1. AlB2-type yttrium disilicide: PET-OMAD-S (machine-learned potential) formation enthalpy -0.6 eV atom⁻¹
2. Li2MnV3O8 [P63mc, No. 186], sheared by +4.5% between the [1-100] and [0001] axes: GGA-PBE largest atomic spin magnetic moment 3.591 Bohr magnetons, strain energy 1.319 meV atom⁻¹, shearing stress (τ) 0.996 GPa
3. cubic potassium tetrahydridoborate [F-43m, No. 216], +2% strain along the [110] axis, no transverse cell relaxation: GGA-PBE softest optical mode frequency at q = 0 (negative if unstable) 148.6 1/cm, ε∞ (isotropic average) 2.274, long-wavelength index of refraction (isotropic average) 1.508 [measured: unstrained KBH4 (cubic, F-43m): refractive index 1.494 (at 589 nm)]
4. CrSbO4 (chromium antimonate) [Cmcm, No. 63]: HSE (remark: not the ground state) magnetic moment per atom 0.5 μB/atom
5. Fe6Co [C2/m], -0.5% uniaxial strain along [001]: GGA-PBE longest Co–neighbour distance in the first coordination sphere 2.457 Å, mean lateral strain ε_lat 0.121 %
6. double perovskite Ba2YBiO6, under 2.5 GPa pressure: HSE calculated VBM–CBM gap 4.0 eV
7. NaAgCl2 [P-3m1, No. 164]: GGA-PBEsol calculated minimum direct band gap 1.477 eV
8. NASICON-type RbSn2P3O12: PBEsol+D3 electron effective mass 0.54 mₑ
9. V2MoO6 [P21/c, No. 14]: r²SCAN largest atomic spin magnetic moment 1.410 Bohr magnetons
10. SrVAs2 [I4/mmm, No. 139]: optB88-vdW (remark: doubtful: it includes the strain energy of another functional's geometry) formation enthalpy -0.7 eV atom⁻¹
11. Na2CuCl3 [P-3m1, No. 164], under 3 GPa pressure: GGA-PBEsol volume per atom 18 Å^3/atom
12. BiFe2AlO6 [R3, No. 146]: r²SCAN volume per atom 11 Å^3/atom
13. rock-salt lithium chloride, biaxially strained by +3% in the (111) plane, cell otherwise fixed: DFT-LDA calculated VBM–CBM gap 6.1 eV [measured: unstrained LiCl (Fm-3m): band gap 9.4 eV]
14. TaNbO5 [Pm, No. 6], uniaxial [001] strain of -1%: HSE06@PBE calculated VBM–CBM gap 3.7 eV
15. orthorhombic GeS [Pnma], +2% uniaxial strain along [010], other dimensions held: rev-vdW-DF2 calculated VBM–CBM gap 1.3 eV [measured: unstrained GeS (Pnma): band gap 1.65 eV]
16. VZr2N3 [I4/mmm, No. 139]: MACE-MPA-0 (machine-learned potential) Voigt–Reuss–Hill shear modulus 110.3 GPa, Young's modulus E in the Hill approximation 286.5 GPa, C11 399.2 GPa, C12 170.7 GPa, C13 150.0 GPa, C33 398.7 GPa